Computed values

BaCa₂PbO (P4/mmm) / MACE-MPA-0 (machine-learned potential) / isotropic shear modulus μ (Hill approximation) 27.51 GPa / VRH Young's modulus 68.29 GPa / highest Γ-point phonon frequency of the simulation cell 229.8 cm-1
ordered AlP₀.₂As₀.₈(100) slab (Imm2), 4.0 Å film / HSE06+D3(BJ) / electron affinity 3.50 eV
ordered Si₀.₂₅Ge₀.₇₅O₂ (C2) / HSE06 (remark: doubtful: it includes the strain energy of another functional's geometry) / mixing energy relative to SiO₂ and GeO₂ in the P43212 structure 7.658 meV atom⁻¹
ordered LaMg₀.₅Zn₀.₅ (P4/mmm) / r2SCAN / DOS within ~0.4 eV of E_F 0.940 states/eV per atom / mixing energy relative to LaZn and LaMg in the Pm3̄m structure 32.86 meV atom⁻¹
In₂GaAl₂P₅ (Cm), neutral vacant Al site (site 2 of 2), 30-atom cell / r2SCAN (remark: doubtful: the moment doesn't fit the electron count, so bands are partly filled on this k-mesh) / total spin moment per cell 2.75 Bohr magnetons / maximum local spin moment 0.335 Bohr magnetons
In₃Al₂GaN₆ (Cm) / PBEsol / theoretical density 5.854 g/cc / average nearest-neighbor distance ⟨d_NN⟩ 1.958 Å / a-axis lattice constant 5.745 Å / cell length b 9.952 Å / lattice constant c 5.804 Å / conventional unit-cell parameter β 109.3 °
NiZrF6 (Fm-3m) / HSE06 / theoretical electronic gap between occupied and empty levels 6.326 eV / maximum local spin moment 1.788 Bohr magnetons
Li₅Mg(101̄0) slab (P6̄2m), 13.7 Å film / PBE / work function 2.97 eV
α-GeTe(112̄0) slab (R3m), 10.4 Å film / PW91 / ionization potential (IP) 4.73 eV
tetragonal GeS2 (I-42d) / PBEsol / a-axis lattice constant 5.569 Å / lattice constant c 9.038 Å [experiment: a = 5.48, c = 9.143 Å (diffraction)]
ZnGeN₂(112̄0) slab (R3m), 8.1 Å film / PBE / electron affinity 5.12 eV
Ga3AlP2As2 (Cm), (010) surface, 5.9 Å film / revPBE / electron affinity 4.85 eV
TaWN2 (Imm2), neutral W-on-Ta antisite, 32-atom cell, from the pure elements / PBE / energy of formation 2.29 eV
PdCu₃ (P4/mmm), neutral vacant Pd site, under -2% of biaxial strain in the (001) plane, 32-atom cell / PBEsol / mean outward relaxation of the nearest neighbours around the defect -0.055 Å / maximum host-atom displacement 0.087 Å
Li₂O(111) slab (Fm3̄m), 5.3 Å film / PBEsol (remark: doubtful: it includes the strain energy of another functional's geometry) / surface energy σ 0.60 J/m²
Ba₃ZrHf₂O₉ (P4/mmm), substitutional Nb on the Hf site, 1 in 4 / PBEsol / a-axis lattice constant 4.151 Å / lattice constant c 12.46 Å / mean distance between the dopant and its 6 nearest neighbours 2.035 Å / relative variation of the volume per atom -0.998 %
TiF₂Cl₂ (Cmmm) / optB88-vdW / volume 22.8 Å³ per atom
ε-GaSe, ultrathin sheet, 2 layers / PBE0@PBE / electron affinity 3.31 eV [experiment: GaSe (phase not stated): electron affinity 3.35 eV]
Ti₂IrCo (P4/mmm), neutral antisite Co on the Ti sublattice, 32-atom cell, from the pure elements / PBE (remark: doubtful: the run may have ended in a false, metastable or unconverged electronic or spin state) / energy of formation 1.32 eV
SnGe15 (Cm), B substituting for Ge (site 9 of 15), 1 in 30 / r2SCAN (remark: doubtful: it includes the strain energy of another functional's geometry) / substitutional energy 0.89 eV
SnBiSbTe4 (R3m), sheet, 1 layer / optB88-vdW / cleaving energy 0.37 J/m²
AlSb(110) slab, 13.2 Å film / HSE06@PBE / theoretical band gap 1.26 eV [experiment: bulk AlSb (F-43m): band gap 1.63 eV (300 K, bulk)]
In₂Al₃Sb₂As₃ (Cm), substitutional Si on the Sb site (next to 1 Al and 3 In), 1 in 6 / LDA (remark: doubtful: it includes the strain energy of another functional's geometry) / substitutional energy 0.68 eV
NaCl-type CaSe(001) slab, 17.9 Å film / HSE06@PBE / theoretical E_g^dir 3.299 eV [experiment: bulk CaSe (Fm-3m): smallest direct gap 4.9 eV]